Calculated properties

## orthorhombic BaLu<sub>2</sub>O<sub>4</sub> (Cmcm)
hybrid DFT (HSE06) results
calculated band gap E<sub>g</sub>: 4.4 eV

## VPO4 (Pnma)
r²SCAN+U results
calculated band gap E<sub>g</sub>: 1.8 eV

## trigonal CaLaAgF<sub>6</sub> (P3)
hybrid DFT (HSE06) results
calculated band gap E<sub>g</sub>: 5.5 eV

## V3Se4 (C2/m)
hybrid DFT (HSE06) results
calculated band gap E<sub>g</sub>: 0.5 eV

## tetragonal NH<sub>4</sub>RbBr<sub>2</sub> (I4<sub>1</sub>/amd)
hybrid DFT (HSE06) results
calculated band gap E<sub>g</sub>: 5.3 eV

## rhombohedral ScInSeS (R3m)
hybrid DFT (HSE06) results
calculated band gap E<sub>g</sub>: 0.9 eV

## cubic Cs<sub>2</sub>TlCeF<sub>6</sub> (Fm-3m)
hybrid DFT (HSE06) results
calculated band gap E<sub>g</sub>: 3.9 eV

## trigonal SrAs<sub>2</sub>O<sub>6</sub> (P-31m)
hybrid DFT (HSE06) results
calculated band gap E<sub>g</sub>: 5.6 eV

## trigonal CaSnGe (P3m1)
DFT (r2SCAN) results
calculated band gap E<sub>g</sub>: 0.0 eV

## monoclinic Ca<sub>2</sub>Zn<sub>2</sub>P<sub>3</sub> (C2/m)
hybrid DFT (HSE06) results
calculated band gap E<sub>g</sub>: 1.0 eV

## tetragonal Rb<sub>2</sub>SCl<sub>4</sub> (I4/mmm)
hybrid DFT (HSE06) results
calculated band gap E<sub>g</sub>: 3.5 eV

## orthorhombic PbVO<sub>3</sub>Cl (Pnma)
hybrid DFT (HSE06) results
calculated band gap E<sub>g</sub>: 3.2 eV
measured: band gap 2.25 eV (powder, diffuse reflectance)

## orthorhombic Rb<sub>2</sub>B<sub>2</sub>P<sub>2</sub>S<sub>9</sub> (Pmn2<sub>1</sub>)
hybrid DFT (HSE06) results
calculated band gap E<sub>g</sub>: 3.5 eV

## YIr3Si7 (R-3c)
hybrid DFT (HSE06) results
calculated band gap E<sub>g</sub>: 0.2 eV

## rhombohedral FrSmO<sub>2</sub> (R-3m)
hybrid DFT (HSE06) results
remark: 4f levels left out
calculated band gap E<sub>g</sub>: 3.8 eV

## hexagonal Na<sub>3</sub>Sr<sub>3</sub>BiSb<sub>2</sub> (P-62m)
hybrid DFT (HSE06) results
calculated band gap E<sub>g</sub>: 1.2 eV